ordered NaBa0.5Sr0.5Sb (P-4m2, no. 115), lattice fixed to that of Na2BaSrAs2 by hybrid DFT (HSE06) -> lowest zone-center optical phonon frequency (negative if imaginary) 57.27 cm^-1
FrAu3S2 (C2/m, no. 12) by DFT (r2SCAN) -> volume 30.9 Å³/atom
Rb4OBr2 (I4/mmm) by DFT (r2SCAN) -> volume 36.6 Å³/atom; vs measured: volume 36.52 Å³/atom (diffraction)
Ru2Al7 (P-31m, no. 162) by PET-OMat-S (machine-learned potential) -> lowest zone-center optical phonon frequency (negative if imaginary) 134.2 cm^-1
InAsO4 (Cmcm), on the lattice of InVO4 by DFT (LDA) -> computed band-gap energy 1.51 eV
Mo2CuAl (I4/mmm, no. 139) by DFT-PBEsol (remark: without LO-TO splitting) -> maximum zone-center phonon frequency (no LO-TO splitting) 347 cm^-1
alpha-GeSe (Pnma, no. 62) by DFT (LDA) (remark: without LO-TO splitting) -> maximum zone-center phonon frequency (no LO-TO splitting) 218 cm^-1; vs measured: GeSe (gamma, hexagonal layered, P63mc): highest zone-centre phonon 269 cm⁻¹ (Raman spectroscopy)
Ga4SiO8 (C2/m, no. 12), (001) biaxial strain, ε = +1.5% by r2SCAN+D4 -> average high-frequency dielectric constant 3.501, static refractive index n(0) averaged over directions 1.871
B2 VRu (Pm-3m, no. 221), (110) biaxial strain, ε = +3% by DFT (LDA) -> volume 13.3 Å³/atom; vs measured: unstrained VRu (Pm-3m): volume 13.50 Å³/atom (diffraction)
Cd4Mg2Se5Te (P3m1), at 0.5 GPa by GW (G₀W₀@r2SCAN) -> computed minimum direct energy gap 1.360 eV
Sc2Zr2FeRuCo2 (I4mm, no. 107), (001) biaxial strain, ε = +2.4% by r2SCAN-L -> volume 16.5 Å³/atom
KHS (P21/m, no. 11), (001) biaxial strain, ε = -1.2% by PBEsol+D3 -> volume 21.3 Å³/atom